First-principles data

We ran revPBE on Ta2O5 (tantalum(V) oxide) (Pmmn) and found that its cell volume per atom is 14.3 Å3/atom. Experiment gives Ta2O5 (Pmmm) a volume of 12.73 Å³/atom (diffraction). When Pb3Sn2S2Se3 (R-3m) is calculated with SevenNet-0 (machine-learned potential), the cell volume per atom is 28.0 Å3/atom. When ordered BeTe0.75Se0.25 (P-43m) is calculated with PBEsol, the cell volume per atom is 20.8 Å3/atom. We ran SevenNet-0+D3(BJ) (machine-learned potential) on ordered Al1.5Ga0.5BP3 (Pm) and found that its cell volume per atom is 17.0 Å3/atom. We ran PET-OMat-S+D3(BJ) (machine-learned potential) on cubic perovskite caesium calcium chloride and found that its cell volume per atom is 31.4 Å3/atom. We ran PBE on ScF3 (Pm-3m) and found that its cell volume per atom is 16.8 Å3/atom. In experiments on ScF3 (Pm-3m), the volume is 16.15 Å³/atom (300 K, diffraction). We ran PBE on ordered GeS0.25Se0.25Te0.5 (Pmm2) and found that its cell volume per atom is 25.0 Å3/atom. We ran PBEsol on Zn2SeTe (P-4m2) and found that its cell volume per atom is 25.1 Å3/atom.